Ti3Pb [Pm-3m] was studied in EAM (force field), where its lowest optical phonon at the zone centre (negative if imaginary) equals 86.87 cm⁻¹.

Na2HPSe4 [P1] (on the lattice of Cu2HPSe4) was studied in evGW@r2SCAN, where its calculated smallest direct gap equals 3.354 eV.

Within MACE-MPA-0 (machine-learned potential), Ba2Sc2O5 [P4/mmm] is found to have a shear modulus (Hill average) of 43.75 GPa, a Young's modulus (Hill average) of 115.4 GPa, an elastic constant C11 of 154.9 GPa, an elastic constant C12 of 128.5 GPa, an elastic constant C13 of 59.97 GPa and an elastic constant C33 of 160.1 GPa.

C6H14F2N2O10Sn2 [P-1] (3 GPa) was studied in sX-LDA, where its calculated band gap equals 3.36 eV.

Within LDA, BiCl5 [P63/mmc] is found to have an energy of formation of -0.61 eV/atom.

Ta2TiCo9 [R3m] was studied in r²SCAN, where its volume equals 11.5 Å³/atom.

YGaBr6 [Fm-3m] was studied in LAK, where its calculated band gap equals 1.56 eV.

Pt2Ge3Si [Aem2] was studied in PET-OMat-S (machine-learned potential), where its lowest optical phonon at the zone centre (negative if imaginary) equals 25.37 cm⁻¹.

As measured, InN (P63mc) has a band gap of 0.7 eV (approximate). Within B3LYP, wurtzite indium nitride [P63mc] is found to have a calculated band gap of 0.95 eV.

Within SCAN+rVV10, niobium monosulfide [P-6m2] (+0.75% [1-100] uniaxial strain) is found to have a density of states within about 0.2 eV of the Fermi level of 0.593 states/eV per atom, a mean Fermi velocity of 5.920 10⁵ m/s, an energy relative to the unstrained cell of 0.619 meV/atom and a uniaxial stress, positive in tension of 1.813 GPa.

Ba2HfZrF12 [C222] (+1.5% biaxial strain in the (100) plane, other dimensions held) was studied in PBEsol (remark: doubtful), where its hole mass (harmonic mean over directions) equals 1.785 m_e.

In experiments on SiC (51-layer polytype, R3m), the volume is 10.34 Å³/atom (diffraction). Within rev-vdW-DF2, silicon carbide [P63/mmc] is found to have a volume of 14.5 Å³/atom.

SnSi4O9 [C2] was studied in HSE06, where its shortest distance from O to its first shell of neighbours equals 1.600 Å and its longest distance from O to its first shell of neighbours equals 1.866 Å.

Within TPSS, magnesium iron hydride [Fm-3m] (+2.25% shear deformation between [110] and [001]) is found to have a calculated smallest direct gap of 2.094 eV.

Si5C2Ge3 [R3m] was studied in SOGGA (remark: doubtful: it includes the strain energy of another functional's geometry), where its energy of formation equals 0.34 eV/atom.

Within PET-OMat-S (machine-learned potential), Y3Co2Sn4 [P-6] (remark: without LO-TO splitting) is found to have a top optical phonon of 191 cm-1.